First-principles data

We ran DFT-r2SCAN on Ca2Ga4Se3S5 [Pm, monoclinic] and found that its computed E_gap is 2.7 eV.
When CaZnOS [P63mc] (-1.5% uniaxial strain along [11-20]) is calculated with SCAN0, the computed E_gap is 5.0 eV. Measurements on CaZnOS (P63mc) find an optical gap of 4.5 eV (the peak of the host exciton's band, not its onset, at 10 K, by luminescence excitation spectroscopy, on a powder).
We ran DFT-PBEsol on strontium monoxide (SrO) [P63/mmc, hexagonal] (constrained to the BaO lattice) and found that its computed E_gap is 2.0 eV. As measured, unstrained SrO (Fm-3m) has a band gap of 6.0 eV.
When CuAgIn2Se2Te2 [P1, triclinic] is calculated with HISS, the computed E_gap is 1.3 eV.
When intermetallic Nb2W3Ta4 [P-3m1, trigonal] (constrained to the Nb2W3Mo4 lattice) is calculated with HSE12s, the computed E_gap is 0.0 eV.
When monoclinic tungsten diphosphide (+1.8% shear deformation between [100] and [010]) is calculated with DFT-r2SCAN, the computed E_gap is 0.0 eV. Experimentally, unstrained WP2 (Cmc21) has a band gap of 0 eV (a metal, no gap).
We ran HSE06+D3 on Te2AsPCl2 [Pm] and found that its computed E_gap is 1.5 eV.
When β-manganese monoboride ((100) biaxial strain, ε = +1%) is calculated with DFT-HSE06, the computed E_gap is 0.0 eV. Measurements on unstrained MnB (Pnma) find a band gap of 0 eV (a metal, no gap).
When antimonic oxide (Sb2O5) [C2/c, monoclinic] is calculated with r²SCAN+D3(BJ)-ATM, the computed E_gap is 1.4 eV. In the lab, Sb2O5 (phase not stated) shows a band gap of 3.0 eV (anodic passive film on the metal).
We ran HISS on intermetallic Pt3Ni2 [C2/m, monoclinic] and found that its computed E_gap is 0.0 eV.
We ran LDA (VWN) on V4PdZn [P4/mmm] (on the lattice of V4NiZn) and found that its computed E_gap is 0.0 eV.
When Y2NiAg [Amm2] (+4.5% shear strain between [001] and [100]) is calculated with DFT-HSE06, the computed E_gap is 0.0 eV.
When intermetallic NbNi4 [I4/m, tetragonal] (constrained to the NbPt4 lattice) is calculated with DFT-HSE06, the computed E_gap is 0.0 eV.
When hcp elemental rhodium [P63/mmc, hexagonal] (under 12 GPa pressure) is calculated with DFT-HSE06, the computed E_gap is 0.0 eV. As measured, Rh (phase not stated) at ambient pressure has a band gap of 0 eV (a metal, no gap).
We ran DFT-HSE06 on Na5LiTePo2 [Imm2, orthorhombic] and found that its computed E_gap is 2.3 eV.
When AgAlTe2 [I-42d] is calculated with DFT-HSE06, the computed E_gap is 2.1 eV. As measured, it has a band gap of 2.27 eV (chalcopyrite, direct).
When NbAl [P4/nmm] is calculated with DFT-HSE06, the computed E_gap is 0.0 eV.
When the scandium sulfide Sc4S [R-3m, rhombohedral] (under 0.5 GPa pressure) is calculated with HISS, the computed E_gap is 0.0 eV.
When Ga4SbAs3 [Cm] is calculated with DFT-PBEsol, the computed E_gap is 0.0 eV. Measurements on GaAs0.75Sb0.25 (alloy, F-43m) find a band gap of 1.08 eV (film, 300 K, photoemission).
We ran GW (G0W0@HSE06) on AlB2N3 [I-4m2, tetragonal] and found that its computed E_gap is 5.1 eV.
We ran r²SCAN+D3(BJ)-ATM on bcc elemental sodium (-2.25% biaxial strain in (111), no Poisson relaxation) and found that its computed E_gap is 0.0 eV. In experiments on unstrained Na (bcc, Im-3m), the band gap is 0 eV (a metal, no gap).
We ran r²SCAN+SOC on InAl3SbAs3 [P3m1, trigonal] ((10-10) biaxial strain, ε = +1.5%) and found that its computed E_gap is 0.6 eV.
We ran HISS on arsenopyrite-type FeAsTe and found that its computed E_gap is 1.8 eV.
When Be2STe [I-42d, tetragonal] ((001) biaxial strain, ε = +3.6%) is calculated with mBJ, the computed E_gap is 2.7 eV.
We ran PBE0-1/3 on intermetallic K2NaBi [F-43m, cubic] (constrained to the K2NaSb lattice) and found that its computed E_gap is 1.8 eV.
When the sodium copper silver chloride NaCu2Ag3Cl6 [C2, monoclinic] is calculated with B3PW91, the computed E_gap is 2.7 eV.
We ran r²SCANh on Al3PAsSb [P3m1] and found that its computed E_gap is 1.3 eV.
When intermetallic TaRuCo [P63/mmc, hexagonal] (under 3 GPa pressure) is calculated with DFT-PBEsol, the computed E_gap is 0.0 eV.
When intermetallic Cu6InGa [P-6m2, hexagonal] is calculated with DFT (LDA), the computed E_gap is 0.0 eV.
We ran rev-vdW-DF2 on the yttrium titanium nitride YTi2N3 [I4/mmm, tetragonal] (constrained to the YZr2N3 lattice) and found that its computed E_gap is 0.0 eV.
When Zr2VCN [C2, monoclinic] is calculated with r²SCAN+SOC, the computed E_gap is 0.0 eV.
When the hafnium titanium nitride Hf2TiN [Immm, orthorhombic] is calculated with DFT-HSE06, the computed E_gap is 0.0 eV.